- BiIn₄Te₃ (I4/mmm): r2SCAN+rVV10 volume 29.7 Å³ per atom
- Zn₂Ga₉Al (P4/mmm): r2SCAN volume 17.5 Å³ per atom
- ZrIn₅ (P4/mmm): r2SCAN volume 25.0 Å³ per atom
- TiAl2Ge (I4/mmm): r2SCAN volume 15.5 Å³ per atom
- Y₂HfZrN₄ (P2/m): r2SCAN volume 13.0 Å³ per atom
- EuCd11 (I41/amd): r2SCAN volume 22.8 Å³ per atom
- K2MnZr2Se6 (C2/m): r2SCAN+rVV10 volume 27.4 Å³ per atom
- Hf₂Pd₂Sn (P4/mbm): r2SCAN volume 18.9 Å³ per atom
- Ca4AgCd3 (R-3m): r2SCAN volume 27.1 Å³ per atom
- TiRhPdCu (Pmmm): r2SCAN volume 13.7 Å³ per atom
- MnCo₂AuN (P4/mmm): r2SCAN volume 11.7 Å³ per atom
- Cs3LiPu2S6 (C2/m): r2SCAN+rVV10 volume 28.5 Å³ per atom
- CuAgZn₂ (P4/mmm): r2SCAN volume 14.0 Å³ per atom
- VCrRu (P4/nmm): r2SCAN volume 13.2 Å³ per atom
- La₂NiZn (P2₁/m): r2SCAN volume 25.4 Å³ per atom
- YTi2Zn9 (R-3m): r2SCAN volume 15.6 Å³ per atom
- TiFe₂B₂ (I4/mmm): r2SCAN volume 9.7 Å³ per atom
- Ta₃Ru₂Rh (P4/mmm): r2SCAN volume 15.8 Å³ per atom
- GdBe₁₃ (Fm3̄c): r2SCAN volume 9.5 Å³ per atom
- Sr₂Pb₂YCu₃O₈ (Pmna): r2SCAN volume 14.3 Å³ per atom
- InSn₂Bi (I4/mmm): r2SCAN+rVV10 volume 29.3 Å³ per atom
- EuNi5 (P6/mmm): r2SCAN volume 13.7 Å³ per atom [measured: volume = 13.71 Å³/atom (diffraction)]
- La₂RhPd₃Sn₄ (P4̄m2): r2SCAN volume 22.5 Å³ per atom
- IrTa(PO4)3 (P1): r2SCAN volume 13.4 Å³ per atom